| Formula | Symmetry | Case | Theory | Remark | Result | lab value |
|---|---|---|---|---|---|---|
| rhombohedral BiLiO3 | R-3 | - | SevenNet-0 (machine-learned potential) | - | minimum optical phonon frequency ω_min at the Γ point (imaginary modes negative) 84.00 cm^-1 | - |
| trigonal CdSiN2 | P3m1 | - | GGA-PBE | doubtful | c44 47.92 GPa; Poisson's ratio (Hill) 0.302; aggregate compressional wave velocity VP 6.202 km/s; transverse wave speed cT in a polycrystalline solid 3.304 km/s; Debye temperature from elastic constants 474.0 K | - |
| CsCl-type CuTi | - | - | GGA-PBEsol | - | mass per unit volume 6.577 g/cm^3; mean nearest-neighbour distance 2.634 Å; a 3.041 Å; minimum pair distance r_min around Cu sites 2.634 Å | CuTi (amorphous): density = 6.25 g/cm³ |
| ThCN | C2/m | +1% biaxial strain in the (100) plane | r2SCAN meta-GGA | - | theoretical Eg (direct) 2.458 eV | - |
| trigonal AlGaP2 | P3m1 | P3m1 order with 50% unlike pairs | PET-OMat-S (machine-learned potential) | - | V/N 20.9 Å^3/atom | - |
| triclinic MoW3 | P-1 | - | PET-OMAD-S (machine-learned potential) | - | E − E(P2/m ordering) -0.475 meV per atom | - |
| orthorhombic NiPdRhFe | Pmmm | - | GGA-PBEsol | - | density of electronic states g(E) within roughly 0.2 eV on either side of the Fermi level 0.809 states/eV per atom; average band velocity magnitude at EF 3.355 10⁵ m/s; spin polarization P close to the Fermi level -9.37 %; largest local spin magnetic moment μ_spin 3.026 Bohr magnetons | - |
| tetragonal HfGeZrTiO8 | I-4 | +1.6% biaxial strain in the (001) plane | r2SCAN meta-GGA | - | V/N 10.7 Å^3/atom | - |
| tetragonal InAg | P4/mmm | +1% biaxial strain in the (110) plane | PBEsol+D3(BJ) | - | theoretical band gap 0.00 eV | - |
| B2 WMo | Pm-3m | - | GGA-PBEsol | - | density of electronic states g(E) within roughly 0.2 eV on either side of the Fermi level 0.547 states/eV per atom | - |
| trigonal ZrCe2S6 | P-3m1 | - | GGA-PBEsol | - | mass per unit volume 4.842 g/cm^3; mean nearest-neighbour distance 2.696 Å; a 4.591 Å; unit-cell edge length c 10.59 Å; first-shell ⟨d⟩ at the S site 2.963 Å | - |
| trigonal RuHfN2 | P3m1 | on the lattice of HfNbN2 | r2SCAN+rVV10 | - | average band velocity magnitude at EF 2.232 10⁵ m/s | - |
| monoclinic AlGaSb2 | Cm | - | PET-MAD-S 1.6 (machine-learned potential) | - | Debye temperature from elastic constants 264.1 K | - |
| MgSnO2 | P21/m | +0.5% uniaxial strain along [010] | GGA-PBEsol | - | theoretical band gap 1.73 eV | - |
| AgCuCl2 | P3m1 | at 6 GPa | PET-OMAD-S (machine-learned potential) | without LO-TO splitting | highest optical phonon frequency at Γ 350 cm^-1 | - |
| monoclinic Ga2SrBaAs2 | Pm | - | MACE-MPA-0 (machine-learned potential) | - | minimum optical phonon frequency ω_min at the Γ point (imaginary modes negative) 59.08 cm^-1 | - |
| Nb2O5 | I4/mmm | at 2 GPa | GGA-PBE | - | V/N 18.9 Å^3/atom | Nb2O5 (C2/c) at ambient pressure: volume = 11.91 Å³/atom (diffraction) |
| InGa3Se3S | P3m1 | +1.6% biaxial strain in the (0001) plane | PBE+D3(BJ) | - | a 3.846 Å; unit-cell edge length c 15.71 Å; mass per unit volume 4.894 g/cm^3; mean nearest-neighbour distance 2.503 Å; shortest Se nearest-neighbour distance 2.494 Å; d_max from Se to its first coordination shell 2.620 Å | - |
| tetragonal Li6O2ClBr | P4/mmm | - | DFT-LDA | - | c33 109.6 GPa; c44 50.56 GPa; Poisson's ratio (Hill) 0.206; aggregate compressional wave velocity VP 6.542 km/s; transverse wave speed cT in a polycrystalline solid 3.981 km/s; Debye temperature from elastic constants 586.1 K | - |
| rhombohedral Ti2NiFeO6 | R3 | - | GGA-PBE | - | largest local spin magnetic moment μ_spin 3.663 Bohr magnetons | - |
| rhombohedral AlYO3 | R-3c | -0.5% biaxial strain in the (0001) plane | HSE06@PBE | - | theoretical Eg (direct) 7.116 eV | - |
| monoclinic SnSi3CGe3 | Cm | +1.5% biaxial strain in the (010) plane | GGA-PBEsol | - | V/N 19.8 Å^3/atom | - |
| TiWRh2 | P4/mmm | +1.6% biaxial strain in the (001) plane | GGA-PBE | - | theoretical band gap 0.00 eV | - |
| monoclinic AlGaO3 | - | +3% uniaxial strain along [010] | PBE0@PBE | - | theoretical band gap 5.44 eV | AlGaO3 (alloy, R-3c): band gap = 6.45 eV (film, XPS energy-loss onset) |